At the GGA-PBEsol level, Y3Si6N11 in P4bm (remark: doubtful) shows a m<sub>e</sub>* of 1.93 mₑ.
At the GGA-PBE level, Cd<sub>2</sub>MnZnSe<sub>4</sub> in Cm, No. 8 shows a m<sub>e</sub>* of 0.05 mₑ.
At the PBEsol+D3 level, CaCdCl4 in C2/m shows a m<sub>e</sub>* of 0.44 mₑ.
According to GGA-PBE, Sn<sub>2</sub>HfZrO<sub>6</sub> in P4mm, No. 99 has a m<sub>e</sub>* of 0.34 mₑ.
According to GFN1-xTB (tight binding), GeC<sub>4</sub>Si<sub>3</sub> in P3m1, No. 156 has a m<sub>e</sub>* of 0.50 mₑ.
According to GGA-PBEsol, GeSi2N4 in P21/m (remark: doubtful) has a m<sub>e</sub>* of 0.43 mₑ.
At the vdW-DF2 level, InAl3O6 in C2/m shows a m<sub>e</sub>* of 0.34 mₑ.
At the r²SCAN level, La<sub>2</sub>TaNbO<sub>8</sub> in P2, No. 3 shows a m<sub>e</sub>* of 2.44 mₑ.
According to GGA-PBE, Ga5P4As in I-4m2 has a m<sub>e</sub>* of 0.08 mₑ.
According to GGA-PBEsol, trisodium antimonate (Na<sub>3</sub>SbO<sub>4</sub>) in P-43n, No. 218 (+2% (111) biaxial strain, out-of-plane dimension fixed) has a m<sub>e</sub>* of 0.40 mₑ.
According to GGA-PBE, HfZr3O8 in I4/mmm has a m<sub>e</sub>* of 0.87 mₑ.
According to GGA-PBEsol, scandium orthotantalate (ScTaO<sub>4</sub>) in P-4m2, No. 115 (in the unit cell of YTaO<sub>4</sub>) (remark: doubtful) has a m<sub>e</sub>* of 0.66 mₑ.
According to PBE+D3(BJ), Mo2SSe2Te in Cm (+2.4% uniaxial strain along [001], other dimensions held) has a m<sub>e</sub>* of 0.64 mₑ.
According to PBE+D3(BJ), Cd<sub>3</sub>Ga<sub>2</sub>SnO<sub>8</sub> in Cm, No. 8 (+2.4% isotropic strain within the (001) plane) has a m<sub>e</sub>* of 0.15 mₑ.
At the LDA level, Zn3InGaO6 in R3m shows a m<sub>e</sub>* of 0.20 mₑ. As measured, Zn3InGaO6 (R-3m) has an electron mass of 0.2 m_e (Seebeck coefficient against carrier density).
According to GGA-PBEsol, Sr2HfTiO6 in Pmm2 has a m<sub>e</sub>* of 1.49 mₑ.
According to GGA-PBEsol, Cd<sub>3</sub>Mg<sub>4</sub>O<sub>7</sub> in Imm2, No. 44 (ε_[010] = -1%, uniaxial) has a m<sub>e</sub>* of 0.24 mₑ.
At the GGA-PBE level, Rb<sub>2</sub>PtC<sub>2</sub> in P-3m1, No. 164 shows a m<sub>e</sub>* of 0.29 mₑ.
According to mBJ, HgZn3S3Se in P3m1 (+3% uniaxial strain along [1-100]) has a m<sub>e</sub>* of 0.25 mₑ.
According to r²SCAN, a 2D sheet of Mo<sub>2</sub>S<sub>3</sub>Te (isotropic in-plane strain of -1.5%) has a m<sub>e</sub>* of 0.92 mₑ.
At the revPBE level, a 2D sheet of MoSeTe (uniaxial strain of +1.5% in the sheet plane, transverse to the shortest primitive vector) shows a m<sub>e</sub>* of 0.58 mₑ.
According to GGA-PBE, cubic barium tin oxide (ε_[001] = -1.5%, uniaxial) has a m<sub>e</sub>* of 0.13 mₑ. As measured, BaSnO3 (cubic perovskite, Pm-3m) has an electron mass of 0.36 m_e (film, 7.6e+20 carriers per cm³, degenerate n-type).
According to r²SCAN+rVV10, TiSnS2Se2 in P3m1 (remark: doubtful: the gap is so narrow that the bands may be inverted) has a m<sub>e</sub>* of 0.63 mₑ.
According to LDA, TiHfO<sub>4</sub> in Cmmm, No. 65 has a m<sub>e</sub>* of 0.92 mₑ.